Simulation summary

Formula; Space group; Case; Functional; Remark; Result; observed
tetragonal KInTe₂; I4/mcm, #140; +1.5% (110) biaxial strain; GGA-PBE; -; me* 0.32 m_e; -
monoclinic In₂Si₂O₇; C2/m, #12; +0.75% (100) biaxial strain; GGA-PBE; -; "cell length a 6.684 angstrom; lattice parameter b 8.819 angstrom; c 4.801 angstrom; calculated density 4.795 g/cm³; average nearest-neighbor distance ⟨dNN⟩ 1.737 angstrom; smallest first-neighbour distance of indium 2.154 angstrom"; "In2Si2O7 (C2/m): a = 6.626, b = 8.604, c = 4.707 Å (single crystal, 300 K, single-crystal X-ray diffraction, on the paper's own axes); unstrained In2Si2O7 (C2/m): density 5112 kg/m³, or 5.112 g/cm³"
orthorhombic Li₄TeSeO₈; Amm2, #38; +3% (001) biaxial strain; GGA-PBEsol; doubtful; hole eff. mass (directional harmonic avg.) 3.046 m_e; -
tetragonal Pb₂CuTeO₆; I4/m, #87; +2% (001) biaxial strain; r²SCAN+rVV10; -; me* 1.02 m_e; -
trigonal Zn₆SeTe₅; P3m1, #156; under uniaxial strain of -2% in the [1-100] direction; vdW-DF-cx; -; "hole eff. mass (directional harmonic avg.) 0.252 m_e; E_strain 2.071 meV/atom; tension-positive uniaxial stress -1.145 GPa"; -
orthorhombic Fe₂Pt₃Ni₃; Pmmm, #47; -; rev-vdW-DF2; -; "DOS within ~0.2 eV of EF 0.927 states/eV per atom; spin polarisation near the Fermi level -53.02 %; maximum site-projected spin moment 3.001 μB"; -
rhombohedral Au₄InBi; R3, #146; -; LDA; -; volume 20 Å³/atom; -
rhombohedral GaAlN₂; R-3m, #166; -; LDA; -; E_form -1.0 eV per atom; -
hexagonal Cs₃CuO; P6₃/mmc, #194; under uniaxial strain of +0.5% in the [1-100] direction; HSE; -; calculated minimum direct band gap 2.451 eV; -
MnTe; P63/mmc; -1.2% biaxial strain in the (0001) plane; GGA-PBE; -; net magnetic moment μ 1.0 μB/atom; -
rhombohedral Cd₂AlIn₃O₈; R-3m, #166; +2.4% (0001) biaxial strain; LDA; -; me* 0.15 m_e; -
orthorhombic CrGaF₅; Immm, #71; +1.5% (010) biaxial strain; SevenNet-0 (machine-learned potential); -; volume 14 Å³/atom; -